DFT results

tetragonal AuAlS2 (#123), (010)-plane biaxial strain: +0.5%; rev-vdW-DF2; electronic DOS in a window of about ±0.4 eV centered on the Fermi energy 0.327 states/eV per atom; strain energy 0.323 meV atom⁻¹; mean in-plane stress (negative in compression) 0.743 GPa
LaRu4P12 (Im-3); GGA-PBE (remark: doubtful); electronic DOS in a window of about ±0.4 eV centered on the Fermi energy 0.186 states/eV per atom
monoclinic Sr3Ta2S7 (#12), at 1 GPa; r2SCAN+rVV10 (remark: doubtful); electronic DOS in a window of about ±0.4 eV centered on the Fermi energy 0.230 states/eV per atom
monoclinic HfNb2N3 (#12), in the TaNb2N3 lattice; SCAN; electronic DOS in a window of about ±0.4 eV centered on the Fermi energy 0.303 states/eV per atom
Ta5NbC6 (Pmmm), +1.5% biaxial strain in the (001) plane; DFT-LDA; electronic DOS in a window of about ±0.4 eV centered on the Fermi energy 0.325 states/eV per atom
orthorhombic AlB5As6 (#38); DFT-LDA (remark: doubtful); electronic DOS in a window of about ±0.4 eV centered on the Fermi energy 0.068 states/eV per atom
RhBi2 (P21/c), +3% biaxial strain in the (001) plane, other dimensions held; r²SCAN; electronic DOS in a window of about ±0.4 eV centered on the Fermi energy 0.368 states/eV per atom; strain energy 29.36 meV atom⁻¹; mean in-plane stress (negative in compression) 5.906 GPa
monoclinic WTiRu2O8 (#10), uniaxial strain ε = -1.5% along [001]; r²SCAN; electronic DOS in a window of about ±0.4 eV centered on the Fermi energy 0.527 states/eV per atom; strain energy 1.090 meV atom⁻¹; uniaxial stress (tension positive) -1.738 GPa
Sb8Se3Te (P3m1), on the lattice of Bi8Se3Te; r2SCAN+D3(BJ) (remark: doubtful); electronic DOS in a window of about ±0.4 eV centered on the Fermi energy 0.447 states/eV per atom
orthorhombic SnSi11 (#21), (001)-plane biaxial strain: +1.5%; GFN1-xTB (tight binding); electronic DOS in a window of about ±0.4 eV centered on the Fermi energy 0.514 states/eV per atom; strain energy 5.925 meV atom⁻¹; mean in-plane stress (negative in compression) 3.513 GPa
orthorhombic NbAs2O6 (#61); GGA-PBEsol; electronic DOS in a window of about ±0.4 eV centered on the Fermi energy 0.397 states/eV per atom
As (Im-3m); DFT-LDA; electronic DOS in a window of about ±0.4 eV centered on the Fermi energy 0.519 states/eV per atom; energy relative to the Pm-3m phase 318.9 meV atom⁻¹
tetragonal TiTaNbCo9 (#99), (100)-plane biaxial strain: +1.6%; GGA-PBE; electronic DOS in a window of about ±0.4 eV centered on the Fermi energy 1.229 states/eV per atom; strain energy 6.299 meV atom⁻¹; mean in-plane stress (negative in compression) 5.340 GPa
Nb4C3Si (P63/mmc); rev-vdW-DF2; electronic DOS in a window of about ±0.4 eV centered on the Fermi energy 0.408 states/eV per atom
tetragonal Cr2As (#129), +2% biaxial strain parallel to (001), zero out-of-plane strain; DFT-LDA; electronic DOS in a window of about ±0.4 eV centered on the Fermi energy 1.077 states/eV per atom; largest atomic spin magnetic moment 1.181 Bohr magnetons; strain energy 13.27 meV atom⁻¹; mean in-plane stress (negative in compression) 7.940 GPa [measured: unstrained Cr2As (P4/nmm): ordered moment 1.34 μB (for Cr, neutron diffraction)]
Hf3Zr3SiC2N3 (Cm), +1.6% biaxial strain in the (001) plane; GGA-PBEsol; electronic DOS in a window of about ±0.4 eV centered on the Fermi energy 0.283 states/eV per atom; strain energy 8.257 meV atom⁻¹; mean in-plane stress (negative in compression) 6.360 GPa
monoclinic Ir2Ni6GeSi7 (#6), +1% biaxial strain parallel to (001), zero out-of-plane strain; r²SCAN; electronic DOS in a window of about ±0.4 eV centered on the Fermi energy 0.258 states/eV per atom; strain energy 3.415 meV atom⁻¹; mean in-plane stress (negative in compression) 4.200 GPa
rhombohedral MgNiFe4O8 (#160), (0001)-plane biaxial strain: -1.6%; GGA-PBEsol (remark: not the ground state; doubtful: the cells may be in different spin or electronic states, so their differences needn't come from the stated change); electronic DOS in a window of about ±0.4 eV centered on the Fermi energy 0.766 states/eV per atom; spin polarization near the Fermi level -59.32 %; largest atomic spin magnetic moment 3.434 Bohr magnetons; strain energy 30.91 meV atom⁻¹; mean in-plane stress (negative in compression) -4.959 GPa
tetragonal PdPt2Si3 (#99), in the PdNi2Si3 lattice; GGA-PBEsol (remark: doubtful); electronic DOS in a window of about ±0.4 eV centered on the Fermi energy 0.131 states/eV per atom
tetragonal ZnV2O4; GGA-PBEsol; electronic DOS in a window of about ±0.4 eV centered on the Fermi energy 0.608 states/eV per atom; largest atomic spin magnetic moment 1.536 Bohr magnetons [measured: ordered moment 0.65 μB (for V, 1.8 K, neutron powder diffraction)]
orthorhombic MoTeO6 (#31); GGA-PBE (remark: doubtful: the average over energy may be far from the value at the Fermi level itself, and can even change the other way); electronic DOS in a window of about ±0.4 eV centered on the Fermi energy 0.174 states/eV per atom
NbMoS3Se (P3m1), at 1.5 GPa; GFN1-xTB (tight binding); electronic DOS in a window of about ±0.4 eV centered on the Fermi energy 0.510 states/eV per atom
monoclinic Pd4SiGe3 (#11), at 12 GPa; GGA-PBEsol; electronic DOS in a window of about ±0.4 eV centered on the Fermi energy 0.259 states/eV per atom
monoclinic RhMnS4 (#14); GGA-PBEsol (remark: doubtful); electronic DOS in a window of about ±0.4 eV centered on the Fermi energy 0.174 states/eV per atom
orthorhombic Ta6NbC7 (#71), (001)-plane biaxial strain: -1%; r²SCAN; electronic DOS in a window of about ±0.4 eV centered on the Fermi energy 0.302 states/eV per atom; strain energy 5.127 meV atom⁻¹; mean in-plane stress (negative in compression) -7.427 GPa
orthorhombic Ta2WMoSe8 (#25); PBE+D3(BJ) (remark: doubtful); electronic DOS in a window of about ±0.4 eV centered on the Fermi energy 0.469 states/eV per atom
Ti3Pd4NiSi8 (Pm), -1.5% uniaxial strain along [100]; RPBE; electronic DOS in a window of about ±0.4 eV centered on the Fermi energy 0.434 states/eV per atom
monoclinic Ru2PS2Br (#4), (001)-plane biaxial strain: +2.25%; GGA-PBE (remark: doubtful: the average over energy may be far from the value at the Fermi level itself, and can even change the other way); electronic DOS in a window of about ±0.4 eV centered on the Fermi energy 0.232 states/eV per atom
TaNb2C3 (Cmmm); GGA-PBE; electronic DOS in a window of about ±0.4 eV centered on the Fermi energy 0.334 states/eV per atom
trigonal SnGeSe4 (#164), shear strain of +3% between the [0001] and [1-100] directions; PBE+D3(BJ); electronic DOS in a window of about ±0.4 eV centered on the Fermi energy 0.263 states/eV per atom; strain energy -0.026 meV atom⁻¹; tangential stress 0.067 GPa
monoclinic PtPdTeSe3 (#7), (001)-plane biaxial strain: +3%; rev-vdW-DF2; electronic DOS in a window of about ±0.4 eV centered on the Fermi energy 0.248 states/eV per atom; strain energy 12.81 meV atom⁻¹; mean in-plane stress (negative in compression) 2.887 GPa
orthorhombic Ti2ZrNbGe2Si6 (#21), +1.6% biaxial strain parallel to (010), zero out-of-plane strain; PW91; electronic DOS in a window of about ±0.4 eV centered on the Fermi energy 0.302 states/eV per atom